DFT results

* B19 TiPd (Pmma), +1.2% biaxial strain in the (100) plane: PET-MAD-S 1.6 (machine-learned potential) volume 15.6 Å³/atom; vs experiment: unstrained TiPd (Pm-3m): volume 16.08 Å³/atom (diffraction)
* HfRuI6 (P-31m): r2SCAN+D3(BJ) theoretical smallest direct gap 1.458 eV
* MgInCl3 (Pm-3m): DSH theoretical band gap 5.22 eV
* Sr2Ga2Al2TeS7 (Cm), -2.4% [100] uniaxial strain: DFT-PBEsol energy relative to the unstrained cell 2.221 meV/atom, uniaxial stress, positive in tension -1.262 GPa